Co2P2O7 (P2_1/c) | r²SCAN+U | modulus of rigidity (G): 56 GPa | Young's modulus: 144 GPa
Ti2MnS6 (P-3m1) | r²SCAN (remark: the magnetic order is undecided) | maximum local magnetic moment: 3.07 Bohr magnetons | saturation magnetization: 0.20 T | energetic preference for ferromagnetism over the lowest-lying alternative ordering: 0.0 meV per magnetic atom
Nb2LiO5 (P1) | r²SCAN with the gap of HSE06, with independent particles | film k at 365 nm: 0.27 | film refractive index at 365 nm: 2.29
La2O6S (C2/c) | HSE | theoretical E_g: 6.78 eV [measured: band gap = 5.3 eV (monoclinic)]
PtFe7N2 (Fm-3m) | r²SCAN | mean atomic volume: 11.2 Å3/atom
Hf2ZrN4 (Pnma) | r²SCAN | CBM effective mass: 1.15 m_e
LiMgAg3 (P21/m), (100) surface | r²SCAN | E_vac − E_F: 3.65 eV
ZnLiNaS2 (P3m1) | DD-r²SCANH with spin-orbit coupling | offset of the lowest direct gap above the band gap computed with DD-r²SCANH: 0.00 eV
GaTe (P6_3/mmc) | HSE | magnetic moment: 0.00 μB/atom
CoBaCsF6 (F-43m) | r²SCAN+U | mean atomic volume: 16.2 Å3/atom
ScRbO2 (P6_3/mmc) | r²SCAN | theoretical E_g: 4.01 eV
monoclinic FeAsO4 (P21/c) | harmonic phonons in HSE06 (as a correction to r²SCAN's, with PBEsol+U's Born charges) | average phonon frequency (HSE06): 414 1/cm | vibrational zero-point energy (ZPE) with the HSE06 hybrid functional: 77.0 meV per atom | wavenumber of the softest cell-doubling phonon with the HSE06 hybrid functional (negative when imaginary): 57 1/cm | maximum phonon frequency (HSE06): 997 1/cm | HSE06 mean force constant of Fe: 293.2 N/m
Sn2ZnMgSb4 (I-4), (100) facet | r²SCAN+rVV10 | γ_surf: 0.70 J m-2
tetragonal VLaO4 | r²SCAN | E_f: -3.30 eV per atom
2H-SiC (P63mc) | r²SCAN | mass per unit volume: 3.22 g/cm³ | decomposition energy (negative if stable): -295 meV per atom | E_coh: 6.44 eV per atom [measured: density = 3.2 g/cm³ (2H wurtzite, single crystal, X-ray density, X-ray diffraction); SiC (F-43m): cohesive energy = 6.48 eV per atom (with the zero-point energy taken out)]
AlFe3Mn4 (R-3m) | r²SCAN | maximum local magnetic moment: 3.45 Bohr magnetons | saturation magnetization: 1.46 T | abs((N_↑ − N_↓)/(N_↑ + N_↓)) at E_F: 12 % | energetic preference for ferromagnetism over the lowest-lying alternative ordering: -82 meV per magnetic atom
Ta3HfSi2 (Fmm2) | r²SCAN | ratio of the second-largest to the largest principal plasma energy: 0.66 | integrated solar absorptance A_sol of an optically flat surface: 45 % | T_vis (daylight, 200 nm thick film): 0.00 % | plasmonic quality factor −ε_1/ε_2 at 555 nm: 0.00 | reflectivity at 555 nm: 51 % | reflectance contrast between polarisations at 555 nm: 8 points
In2GeS (I-42d) | AMSET without the carriers' screening of phonons (r²SCAN's bands fitted to HSE06's, with spin-orbit coupling) | polar optical phonon (POP) fraction of intrinsic hole scattering at 600 K: 88 % | ratio of the maximum p-type power factor along the best axis to the worst-axis power factor at the same carrier concentration (AMSET, 600 K): 1.3 | maximum p-type power factor along the best axis at 600 K from AMSET: 44.6 μW/(cm K²) | AMSET electrical conductivity at 600 K for a hole concentration of 10¹⁹ cm⁻³: 18 S/cm | AMSET carrier mobility at a p-type doping level of 10¹⁹ cm⁻³ and T = 600 K: 11 cm² V⁻¹ s⁻¹
double perovskite OsBa2LiO6 | r²SCAN | maximum local magnetic moment: 0.44 Bohr magnetons | saturation magnetization: 0.09 T | abs((N_↑ − N_↓)/(N_↑ + N_↓)) at E_F: 93 % | energetic preference for ferromagnetism over the lowest-lying alternative ordering: 12 meV per magnetic atom
IrNi7 (Fm-3m) | GGA-PBEsol | mass per unit volume: 11.44 g/cm³ | decomposition energy (negative if stable): 30 meV per atom | DOS at E_F: 1.86 per eV per atom
AuKTe (P6_3/mmc) | r²SCAN+rVV10 | mean atomic volume: 30.4 Å3/atom [measured: volume = 30.36 Å³/atom (diffraction)]
SnIn3I5 (P2_12_12_1), (010) facet | r²SCAN+rVV10 | γ_surf: 0.22 J m-2
AlInO2 (Pna2_1) | HSE | theoretical E_g (direct): 2.60 eV
Au2PtMgO4 (P2/m), temperature: 300, grain: 20, mass of: Mg, mass: 195.1 | Boltzmann equation in r²SCAN, with Mg's mass set to 195.1 | κ_l,avg (300 K, BTE, r2SCAN, mass of one element modified): 18.86 W/m·K | maximum directional κ_L at 300 K from the r2SCAN phonon Boltzmann transport equation with one element's mass modified: 24.39 W/m·K | minimum over directions of the lattice thermal conductivity κ_l at 300 K from r2SCAN Boltzmann transport with mass substitution on one element: 10.78 W/m·K | κ_lat anisotropy ratio (max/min) at 300 K from the r2SCAN phonon BTE with mass substitution on a single element: 2.26 | r2SCAN BTE isotope-pure κ_ph at T = 300 K, averaged over directions, with one element assigned a different mass: 19.73 W/m·K | mean fractional linewidth ⟨Γ/ω⟩ at T = 300 K from the phonon BTE (r2SCAN, one element assigned a different mass): 0.65 %
LuLiTeS (P3m1), temperature: 300 | HSE | HSE06 BTE lattice thermal conductivity κ_L in the best-conducting direction at 300 K: 10.96 W/m·K | mean phonon thermal conductivity κ_ph at 300 K for isotopically pure material (Boltzmann transport, HSE06): 8.62 W/m·K | 4ph share of the total scattering rate of heat-carrying phonons at 300 K (HSE06 phonon BTE): 14.7 % | cutoff MFP giving half of the total lattice thermal conductivity at 300 K by the BTE with the HSE06 hybrid functional: 57.0 nm | lattice contribution to the a-axis thermal conductivity at 300 K (HSE06 + BTE): 10.96 W/m·K | HSE06-BTE κ_l ∥ b at 300 K: 10.96 W/m·K
ZrSc4O (C2/c) | a calculation of the electrons' pair interaction (RPA screening on LDA's bands) | Fermi-surface-averaged screened Coulomb interaction μ: 0.42
Ca2AlSi3 (Imm2) | phonons alone in r²SCAN, at 300 K | electron mean free path λ at 300 K (r2SCAN, with any SOC correction): 6.1 nm | electron-phonon resistivity ρ_e-ph at T = 300 K: 37.19 micro-ohm cm
InAlSb2 (P-4m2) | r²SCAN | magnetic moment: 0.00 μB/atom
CdCuAgSiSe4 (I-4) | r²SCAN | magnetic moment: 0.00 μB/atom
SrMg3Ga2 (C2/m) | r²SCAN, from the optical spectrum | plasma frequency of the Drude term: 3.84 eV
Al2SrO4 (P2_1/m), (010) facet | r²SCAN | ionization potential (IP): 5.04 eV
W4Ta3 (I4/mmm), (110) facet | r²SCAN | γ_surf: 3.18 J m-2